Within LDA+SOC, a (010)-oriented slab of titanium monosilicide (approx. thickness 8 Å, Zr instead of the outermost Ti) is found to have an electron work function of 3.6 eV.
Within HSE06@PBE, an isolated sheet of alpha-tin selenide (space group #62) (thickness of 2 layers) (remark: doubtful: the step to a band edge, which was taken from another method's bands, may not hold here) is found to have a calculated bandgap energy of 1.2 eV. As measured, SnSe (alpha phase, Pnma) has a band gap of 1.4 eV (few layers, film, 6 layers, 4.2 K, scanning tunneling spectroscopy).
the GaAlNP (11-20) surface (space group #156) (7.0 Å thick) was studied in DFT-r2SCAN, where its electron affinity (EA) equals 3.9 eV.
Within DFT (LDA), the (111) surface of TiAg3 (space group Pm-3m) (4.7 Å film) (remark: doubtful: it includes the strain energy of another functional's geometry) is found to have a surface energy γ of 1.3 J/m^2.
Within PET-OMat-S (machine-learned potential), sellaite (magnesium fluoride) is found to have a volume of 11 Å³ per atom. In experiments on it, the volume is 10.88 Å³/atom (diffraction).
A neutral Cu antisite on the I site in gamma-copper(I) iodide (space group #216) (copper-rich, 32 atoms/cell) was studied in AM05 (remark: doubtful: it includes the strain energy of another functional's geometry), where its ΔE_f equals 3.5 eV.
Within DFT-PBEsol, heazlewoodite (nickel subsulfide) is found to have a N(E) within ~0.2 eV of E_F of 0.386 states/eV per atom.
Ti3Co2NiGeSi2 (space group Pm) was studied in DFT-PBE, where its N(E) within ~0.4 eV of E_F equals 0.804 states/eV per atom and its energy of mixing ΔE_mix (reference states: Ti3Co3GeSi2 and Ti3Ni3GeSi2, both in space group P-6) equals 3.992 meV per atom.